Calculated properties

K2PdC2 (P-3m1, #164) was studied in HSE, where its calculated VBM–CBM gap equals 2.29 eV. Measurements on it find an optical gap of 2.55 eV (at the absorption edge's inflection point, at an unstated temperature, by diffuse reflectance, on a powder). La2S2BrI (Pmm2, #25) was studied in DSH+SOC, where its calculated VBM–CBM gap equals 4.81 eV. Cu3ScIn2O6 (C2/m) was studied in HSE, where its calculated VBM–CBM gap equals 2.40 eV. Within HSE, ilmenite MgTiO3 is found to have a calculated VBM–CBM gap of 5.37 eV. Measurements on it find a band gap of 3.7 eV (geikielite). Within BEEF-vdW, V6RhPd (Pm-3, #200) is found to have a calculated VBM–CBM gap of 0.00 eV. NbTaCN (P31m, #157) was studied in HSEsol, where its calculated VBM–CBM gap equals 0.00 eV. Within HSE, ScTi2Nb3Mo3Ga3 (Cmm2) is found to have a calculated VBM–CBM gap of 0.00 eV. In2SeI4 (I4/mmm) was studied in GGA-PBEsol, where its calculated VBM–CBM gap equals 0.44 eV. Within HSE, InAlAsSb (Pmm2, #25) (-1.2% uniaxial strain parallel to [010]) is found to have a calculated VBM–CBM gap of 0.82 eV. BeZn2O3 (Imm2, #44) was studied in HSE, where its calculated VBM–CBM gap equals 3.56 eV. LiGaS2 (P-4m2) was studied in HSE, where its calculated VBM–CBM gap equals 3.43 eV. In the lab, LiGaS2 (orthorhombic Pna21) shows a band gap of 4.15 eV (single crystal, optical absorption). InB3P2Sb2 (Cmm2, #35) was studied in HSE, where its calculated VBM–CBM gap equals 0.00 eV. Within revTPSS, Pb4SSeTe2 (R3m, #160) (at a pressure of 3 GPa) is found to have a calculated VBM–CBM gap of 0.43 eV. Ba3Ga4O9 (R-3m, #166) was studied in HSE, where its calculated VBM–CBM gap equals 3.82 eV. Within HISS, MnAl2Te4 (I-42m) (+2.25% shear strain between [001] and [110]) is found to have a calculated VBM–CBM gap of 2.36 eV. RbBaP (F-43m, #216) was studied in SCAN0, where its calculated VBM–CBM gap equals 2.35 eV. Within HSE, RbSrCO3F (P-6m2) (+1% biaxial strain in the (10-10) plane) is found to have a calculated VBM–CBM gap of 5.91 eV. Within HSE, Hf2ZrSnS8 (C2/m, #12) is found to have a calculated VBM–CBM gap of 0.71 eV. Within PBEsol+D3, thortveitite-type In2Si2O7 is found to have a calculated VBM–CBM gap of 2.71 eV. Within GGA-PBEsol, AgZrPd2 (P4/mmm, #123) (using the MgZrPd2 cell parameters) is found to have a calculated VBM–CBM gap of 0.00 eV. IrSn2 (Fm-3m) was studied in HSE, where its calculated VBM–CBM gap equals 0.00 eV. In the lab, IrSn2 (Fm-3m) shows a band gap of 0 eV (a metal, no gap). LaBiCu2O2Te2 (P4mm) (on the lattice of LaYCu2O2Te2) was studied in WC, where its calculated VBM–CBM gap equals 0.20 eV. Mg3ZnO4 (P3m1, #156) (-2% uniaxial strain parallel to [0001]) was studied in WC, where its calculated VBM–CBM gap equals 2.13 eV. Cu2CdGeS3Se (Cm) was studied in r²SCAN+SOC, where its calculated VBM–CBM gap equals 0.62 eV. HfNiZn2 (F-43m, #216) was studied in DFT-LDA, where its calculated VBM–CBM gap equals 0.00 eV. Within GLLB-SC, hexagonal Al4SiC4 (+1.5% (0001) biaxial strain, out-of-plane dimension fixed) is found to have a calculated VBM–CBM gap of 2.40 eV. In experiments on unstrained Al4SiC4 (hexagonal wurtzite-type Al4SiC4, P63mc), the band gap is 2.5 eV (phase modulated spectroscopic ellipsometry). TiPdSi (P-62m) (on the lattice of TiCoSi) was studied in DFT-LDA, where its calculated VBM–CBM gap equals 0.00 eV. TeOBr2 (Pca21, #29) was studied in DD-r²SCANH+SOC, where its calculated VBM–CBM gap equals 2.99 eV. Within SCAN+rVV10, Y4AgIn (P4/mmm, #123) is found to have a calculated VBM–CBM gap of 0.00 eV. Cs5CuSb2 (R-3m, #166) was studied in HSE, where its calculated VBM–CBM gap equals 1.47 eV. Within PBEsol+DMFT, Ta10VMo (I4/mmm, #139) is found to have a calculated VBM–CBM gap of 0.00 eV. MgCdSi2P4 (I-4) was studied in r²SCAN+D3(BJ)-ATM, where its calculated VBM–CBM gap equals 1.70 eV.